Calculated properties

Hf2SnSiO8 (I-4m2) ((001) plane strained biaxially by -1.5%) was studied in LAK, where its energy difference ΔE with respect to the unstrained lattice equals 7.202 meV per atom and its ⟨σ_∥⟩ (tension positive) equals -5.905 GPa.
WSiC2 (P63mc) was studied in MACE-MPA-0 (machine-learned potential), where its lowest q = 0 optical phonon frequency ν_opt (minus sign if imaginary) equals 65.50 cm⁻¹.
GaAlP2 (P3m1) was studied in LDA, where its lowest q = 0 optical phonon frequency ν_opt (minus sign if imaginary) equals 86.62 cm⁻¹ and its mean high-frequency relative permittivity equals 9.448.
Within PBE, SnSi3C4 (Amm2) is found to have a CBM effective mass of 0.30 m_0.
IrPdGe (P4/nmm) was studied in SevenNet-0 (machine-learned potential), where its volume equals 16 Å3/atom.
LaYPt4Si4 (Cmmm) (+1% uniaxial strain along [100]) was studied in PET-OMAD-S (machine-learned potential), where its volume equals 18 Å3/atom.
PdPtI4 (Pc) was studied in PBEsol (remark: doubtful), where its mean high-frequency relative permittivity equals 15.63 and its direction-averaged n(0) equals 3.953.
Within GFN1-xTB (tight binding), boron nitride (P-6m2) ((0001) plane strained biaxially by +1.6%) is found to have a volume of 10 Å3/atom. As measured, unstrained BN (F-43m) has a volume of 5.91 Å³/atom (diffraction).